Relaxed structures from a DFT study of P on Cd's site in CdS (P63mc)

They can include metastable forms and reference structures, such as a clean host or a free molecule. Learned potentials proposed many of the starting structures, and made any amorphous part.

A periodic cell (Cd23PS24, charge +1), relaxed in r2SCAN+rVV10 with forces of up to 0.21 eV/Å left:
48
Lattice="8.2872 0 -6.7361 -4.1436 7.1769 -6.7361 4.1436 7.1769 6.7361" pbc="T T T"
S 4.139 4.766 -7.574
S 6.211 8.329 -7.551
S 2.015 8.376 -7.581
P 8.236 2.396 -6.716
Cd 6.222 5.921 -6.744
Cd 2.068 5.975 -6.743
Cd 4.12 9.539 -6.74
Cd 8.279 9.558 -6.74
Cd 6.21 13.131 -6.745
S 4.148 2.387 -4.188
S 8.341 2.38 -4.236
S -2.053 5.987 -4.177
S 2.089 5.986 -4.201
S 6.246 5.972 -4.218
S 0.016 9.575 -4.2
S 4.16 9.585 -4.203
S 8.294 9.575 -4.203
S 6.235 13.174 -4.216
Cd 6.231 1.198 -3.379
Cd 0.03 4.764 -3.435
Cd 4.169 4.794 -3.396
Cd 8.301 4.791 -3.357
Cd 2.1 8.38 -3.381
Cd 6.228 8.368 -3.389
Cd 0.028 11.969 -3.378
Cd 4.166 11.98 -3.374
Cd 8.293 11.962 -3.376
Cd -2.017 8.367 -3.338
S 4.155 4.79 -0.856
S 10.438 8.399 -0.853
S 1.852 1.329 -0.766
S 0.038 4.612 -0.834
S 8.276 4.772 -0.829
S 2.047 8.338 -0.844
S 6.221 8.374 -0.847
S -0.012 11.954 -0.842
S 4.102 12.01 -0.833
Cd 4.124 9.582 -0.074
Cd 4.12 2.436 0.018
Cd 2.105 5.961 0.011
Cd 6.216 5.993 0.016
Cd 8.281 9.56 0.006
Cd 2.015 13.162 0.031
S 2.082 5.969 2.537
S 4.133 9.571 2.475
S 6.229 6.015 2.559
Cd 2.077 8.374 3.305
Cd 6.184 8.412 3.337

A periodic cell (Cd23PS24, charge +2, atomic moments summing to 0.7 μB), relaxed in r2SCAN+rVV10 with forces of up to 0.18 eV/Å left:
48
Lattice="8.2872 0 -6.7361 -4.1436 7.1769 -6.7361 4.1436 7.1769 6.7361" pbc="T T T"
S 4.116 4.776 -7.583
S 6.201 8.341 -7.603
S 2.03 8.381 -7.611
Cd 4.109 2.437 -6.68
P 8.266 2.388 -6.731
Cd 2.049 5.99 -6.729
Cd 6.156 5.959 -6.742
Cd 8.272 9.535 -6.729
Cd 4.124 9.552 -6.738
Cd 6.23 13.094 -6.741
S 8.312 2.391 -4.443
S 4.139 2.406 -4.157
S -2.061 5.971 -4.153
S 2.066 5.988 -4.187
S 6.225 5.985 -4.23
S 0.016 9.578 -4.221
S 4.155 9.581 -4.207
S 8.303 9.558 -4.188
S 6.229 13.165 -4.228
Cd 6.197 1.174 -3.402
Cd 0.026 4.749 -3.424
Cd 4.152 4.822 -3.382
Cd 8.284 4.829 -3.399
Cd -2.007 8.363 -3.389
Cd 2.092 8.383 -3.374
Cd 6.221 8.378 -3.379
Cd 8.274 11.945 -3.38
Cd 0.044 11.959 -3.375
Cd 4.161 11.969 -3.37
S 8.293 4.777 -0.873
S 0.015 4.493 -0.753
S 4.157 4.804 -0.85
S 2.039 8.318 -0.837
S 6.254 8.374 -0.839
S 10.582 8.505 -0.753
S -0.004 11.936 -0.843
S 4.107 12.001 -0.832
S 1.788 1.342 -0.73
Cd 4.131 9.563 -0.086
Cd 4.156 2.454 0.004
Cd 6.236 5.989 0.013
Cd 2.13 5.963 0.056
Cd 2.02 13.097 0.065
S 4.144 9.572 2.471
S 2.095 5.982 2.577
S 6.236 6.009 2.556
Cd 2.103 8.397 3.312
Cd 6.179 8.399 3.317
